| formula | space group | case | observed | theory | remark | result |
|---|---|---|---|---|---|---|
| (100) CuYAs₂ surface | I4/mmm, #139 | 7.7-Å-thick slab | - | HSE06 | - | theoretical E_gap 0.00 eV |
| CoAgRb₂Cl₆ | Fm3̄m, #225 | Au_Co center, 1-in-4 replacement | - | r²SCAN | - | unit-cell parameter a 10.04 Å; average distance from the dopant site to its 6 nearest neighbors 2.493 Å; change in cell volume per atom 4.362 % |
| (101̄0) hexagonal cesium vanadium trichloride surface | P6₃/mmc, #194 | 12.4-Å-thick slab | - | PBEsol+DMFT | not the ground state | largest screened d-shell local moment in the paramagnetic phase 2.951 μ_B; largest instantaneous d-electron local moment 3.026 μ_B |
| (110) AgAuScY surface | F4̄3m, #216 | 7.4-Å-thick slab | - | r²SCAN | - | mean NN distance 2.915 Å; film thickness (nucleus to nucleus) 5.126 Å; minimum atomic pair distance r_min 2.810 Å |
| KAuO2 | Cmcm | - | KAuO2 (Pmmm): volume = 15.75 Å³/atom (diffraction) | PBEsol | - | atomic volume 19.2 Å³/atom |
| Li₂CsSb | Pmmn, #59 | - | - | PET-MAD-S 1.6 (machine-learned potential) | - | bulk modulus B0 15 GPa |
| Ga₉In₁₄AlSe₂₄ | P31m, #157 | - | - | r²SCAN+D3(BJ) | - | theoretical width of the largest electronic gap close to EF 0.920 eV; theoretical energy separation between the highest filled and lowest empty states 0.920 eV |
| Sn₂Ge₂RuP₄ | P1, #1 | - | - | MS-PBEl | - | average electron effective mass 0.21 m_e |
| Sb2OSSe | C2/m | - | - | MS-B86bl | - | average electron effective mass 0.27 m_e |
| HgZn2Cd2STe4 | C2 | - | - | PBEsol | - | atomic volume 29.4 Å³/atom |
| Ra2LuMoO6 | I4/mmm | N substituting for O, 1 in 18 | - | HSE06 | - | density of states N(E) averaged over approximately EF ± 0.4 eV 0.297 states/eV per atom |
| V4Mo | R-3m | (0001) surface, 8.7 Å film | - | LDA | doubtful: it includes the strain energy of another functional's geometry | E_surf 3.22 J m-2 |
| RhRu₄ | P3̄m1, #164 | - | - | r²SCAN | - | density of states N(E) averaged over approximately EF ± 0.4 eV 0.895 states/eV per atom |
| Pt4NiCu4 | I4/mmm | (001) surface, 3.7 Å film | - | LDA | - | net magnetization 0.15 μ_B/atom |
| Pd₄LaP₂ | P4₂/mnm, #136 | Te_P center, 1-in-8 replacement | - | r²SCAN+SOC | - | density of states N(E) averaged over approximately EF ± 0.4 eV 0.599 states/eV per atom |
| Sc3As2S | Immm | - | - | HSE06 | doubtful: it includes the strain energy of another functional's geometry | formation enthalpy -1.78 eV atom⁻¹ |
| (112̄0) Cu₂Pt₂Co surface | R3m, #160 | 6.7-Å-thick slab | - | EAM (force field) | - | E_surf 2.49 J m-2 |
| Sc₅SiSe₄ | I4/m, #87 | - | - | PET-OMAD-S (machine-learned potential) | - | atomic volume 19.7 Å³/atom |
| Al₂Zr₆P | P31m, #157 | Al_P⁰ center, supercell size: 54 atoms, reference: pure elements | - | HSE06 | doubtful: it includes the strain energy of another functional's geometry | E_form 3.54 eV |
| NbPdZn2 | P4/mmm | - | - | PBEsol | - | formation enthalpy -0.29 eV atom⁻¹ |
| (110) Zn₃Zr₂ surface | Fdd2, #43 | 7.7-Å-thick slab | - | r²SCAN | - | theoretical E_gap 0.00 eV |
| Mg2Cd3S3Te2 | Cm | neutral H interstitial, 30-atom cell, from the pure elements | - | PET-OMAD-S (machine-learned potential) | - | E_form 0.69 eV |
| AuAg₇La₂Li₆ | Pm, #6 | - | - | PET-MAD-S 1.6 (machine-learned potential) | - | bulk modulus B0 47 GPa |
| (101̄0) Pb₂GaLiO₆ surface | P3̄1m, #162 | 18.7-Å-thick slab | - | r²SCAN | - | ionization potential 6.59 eV |